CdI2-type HfS2 by HSE06+D3 -> computed E_g^dir 2.66 eV, computed band gap with SOC 1.57 eV, crystallographic density D_x 6.32 g/cc, decomposition energy (negative if stable) -80 meV/atom; vs experiment: band gap 2.0 eV (1T layered), density 6 g/cm³ (hexagonal)
HfTi5O12 (Cmmm) by HSE06 -> ΔH_f -3.2 eV/atom
Ba2PtTiO6 (Fm-3m), (100) slab by r²SCAN (remark: may be polar) -> surface energy γ 1.3 J m-2
HfTi2O6 (Pbcn) by r²SCAN -> crystallographic density D_x 6.52 g/cc, decomposition energy (negative if stable) 9 meV/atom, atomization energy per atom 7.12 eV/atom
Ca2LaTaO6 (P-1), (1-10) slab by r²SCAN -> surface energy γ 1.2 J m-2
Si2TeS (Cc), temperature: 900, bands: hse06, carriers: holes, doping: 19 by r²SCAN's bands fitted to HSE06's (with spin-orbit coupling) -> E_g of the adopted band structure in HSE06 with spin-orbit interaction 1.05 eV
CuSbTeSe (Pnma), temperature: 600, bands: hse06, carriers: holes, doping: 19 by r²SCAN's bands fitted to HSE06's (with spin-orbit coupling) -> E_g of the adopted band structure in HSE06 with spin-orbit interaction 0.82 eV
CoNi4 (I4/m) by r²SCAN -> shear modulus of elasticity 100 GPa, elastic modulus 261 GPa